tetragonal Sr3HfTi2O9 (P4/mmm, tetragonal) ((001) biaxial strain, ε = +1%) was studied in SevenNet-l3i5 (machine-learned potential), where its atomic volume equals 13.2 A^3/atom.
Within GGA-PBEsol, trigonal In2BAsBi2 (P3m1, trigonal) (under 2 GPa) is found to have an atomic volume of 27.4 A^3/atom.
Within GGA-PBE, Sn3Pb3Si2 (P3m1) (+1% uniaxial strain along [1-100]) is found to have an atomic volume of 34.9 A^3/atom.
Within GGA-PBEsol, monoclinic Sb3Se4Br (C2/m, monoclinic) is found to have an atomic volume of 26.6 A^3/atom.
Within GGA-PBEsol, clinoenstatite (magnesium metasilicate) (P21/c, monoclinic) (ε_[100] = +3.6%, uniaxial) is found to have an atomic volume of 10.6 A^3/atom. Measurements on unstrained MgSiO3 (P21/c) find a volume of 10.45 Å³/atom (diffraction).
Within r2SCAN meta-GGA, tetragonal PbSrTi2O6 (P4/mmm, tetragonal) is found to have an atomic volume of 12.1 A^3/atom.
orthorhombic ordered Ge0.8Si0.2 (Imma, orthorhombic) was studied in GFN1-xTB (tight binding), where its atomic volume equals 23.9 A^3/atom.
NbRuSb half-Heusler was studied in r2SCAN+SOC, where its atomic volume equals 19.5 A^3/atom.
rhombohedral ordered Zr0.5Ti0.5Ge (R-3m, rhombohedral) (ε_[0001] = -1.6%, uniaxial) was studied in PET-MAD-S 1.6 (machine-learned potential), where its atomic volume equals 18.7 A^3/atom.
Within GGA-PBE, rhombohedral ordered CoGa0.6Al0.4 (R-3m, rhombohedral) is found to have an atomic volume of 11.8 A^3/atom.
orthorhombic ordered In0.5Ga0.5Se0.25Te0.75 (Fmm2, orthorhombic) was studied in DFT-LDA, where its atomic volume equals 26.5 A^3/atom.
Cs3La3Si2Cl4 (Cc) was studied in PET-OMat-S+D3(BJ) (machine-learned potential), where its atomic volume equals 37.2 A^3/atom.
cubic TaGe (F-43m, cubic) was studied in PET-OMat-S (machine-learned potential), where its atomic volume equals 24.9 A^3/atom.
rhombohedral ordered Ge0.25Si0.75O2 (R3m, rhombohedral) was studied in revPBE, where its atomic volume equals 18.7 A^3/atom.
Within PBE+D3, tetragonal lithium hydroxide (P4/nmm, tetragonal) is found to have an atomic volume of 8.7 A^3/atom. In the lab, it shows a volume of 9.08 Å³/atom (diffraction).
MgZn2O3 (P3m1) (+1.5% biaxial strain in the (0001) plane) was studied in GGA-PBEsol, where its atomic volume equals 12.0 A^3/atom.
tetragonal TaSbO5 (I4mm, tetragonal) was studied in PW91, where its atomic volume equals 19.1 A^3/atom.
Within GGA-PBE, tetragonal PbZrO2Se (P4/mmm, tetragonal) is found to have an atomic volume of 19.3 A^3/atom.
Fe2Pt3Ni3 (Cmmm) (+1.5% uniaxial strain along [010]) was studied in MACE-MPA-0 (machine-learned potential), where its atomic volume equals 13.3 A^3/atom.
rhombohedral Ag6SiMoO8 (R3, rhombohedral) was studied in GGA-PBE, where its atomic volume equals 15.8 A^3/atom.
face-centered cubic nickel was studied in GGA-PBE, where its atomic volume equals 10.9 A^3/atom. In the lab, Ni (Fm-3m) shows a volume of 10.94 Å³/atom (293 K, diffraction).
trigonal Ge3C (P3m1, trigonal) (under 8 GPa) was studied in GGA-PBE, where its atomic volume equals 16.5 A^3/atom.
Within GGA-PBEsol, orthorhombic GeSi2O6 (C222, orthorhombic) ((010) biaxial strain, ε = +3%) is found to have an atomic volume of 15.0 A^3/atom.
Within GGA-PBE, hexagonal cobalt(II) oxide (P63/mmc, hexagonal) is found to have an atomic volume of 9.2 A^3/atom. When CoO (Fm-3m) is measured, the volume is 9.65 Å³/atom (diffraction).
tetragonal NbCo2Al (P4/mmm, tetragonal) was studied in r2SCAN meta-GGA, where its atomic volume equals 12.6 A^3/atom.
Within MACE-MPA-0 (machine-learned potential), rhombohedral IrNiSi4 (R-3m, rhombohedral) (under 2.5 GPa) is found to have an atomic volume of 14.3 A^3/atom.
hexagonal InBNP (P-6m2, hexagonal) was studied in DFT-LDA, where its atomic volume equals 16.7 A^3/atom.
tetragonal gadolinium cuprate (I4/mmm, tetragonal) was studied in PET-OMat-S (machine-learned potential), where its atomic volume equals 13.0 A^3/atom. In the lab, it shows a volume of 12.75 Å³/atom (diffraction).
hexagonal KAg4In6 (P-6m2, hexagonal) was studied in PET-OMAD-S (machine-learned potential), where its atomic volume equals 23.1 A^3/atom.
Within PET-OMat-S+D3(BJ) (machine-learned potential), lisitsynite (KBSi2O6) (ε_[001] = -3%, uniaxial) is found to have an atomic volume of 12.1 A^3/atom. Experiment gives unstrained KBSi2O6 (P212121) a volume of 12.23 Å³/atom (diffraction).
Within GGA-PBEsol, Ca2NBr (R-3m) is found to have an atomic volume of 19.9 A^3/atom.
Within DFT-LDA, hexagonal thorium monosilicide (P63/mmc, hexagonal) (ε_[0001] = +3%, uniaxial) is found to have an atomic volume of 32.8 A^3/atom. Experimentally, unstrained ThSi (Pnma) has a volume of 24.08 Å³/atom (diffraction).